[DFT-r2SCAN] Li3Y6Al2In in Immm, no. 71: D(E) averaged from about 0.4 eV below to about 0.4 eV above EF = 0.686 states/eV per atom
[LDA+U] AlVO4 in F-43m, no. 216, under 1.5 GPa: atomic volume = 20.7 Å³ per atom
[r²SCAN+rVV10] beta-KrF2, under 1 GPa: a-axis length = 4.418 Å, lattice constant c = 5.611 Å, crystallographic density Dx = 3.693 g/cm³, average nearest-neighbor distance = 1.896 Å, shortest center-to-vertex distance in the Kr coordination polyhedron = 1.896 Å, distance from Kr to its farthest first-shell neighbor = 1.896 Å; vs expt.: KrF2 (P42/mnm) at ambient pressure: a = 4.585, c = 5.827 Å (193 K); KrF2 (tetragonal) at ambient pressure: density = 3.24 g/cm³ (298 K)
[DFT-r2SCAN] Na2LiAsSe4 in I-4, no. 82 (remark: doubtful): relative permittivity εr (electronic contribution, averaged over directions) = 5.049, mean long-wavelength refractive index = 2.247
[WC] HfTiMnRu in P4mm, no. 99: theoretical band gap = 0.00 eV
[MS0] Zr2TaC3 in P-3m1, no. 164: formation enthalpy = -0.79 eV per atom
[DFT-r2SCAN] YSc2InN in P4/mmm, no. 123: formation enthalpy = -1.23 eV per atom
[PET-OMat-S (machine-learned potential)] antiperovskite Mg3NSb, under 2 GPa: atomic volume = 16.4 Å³ per atom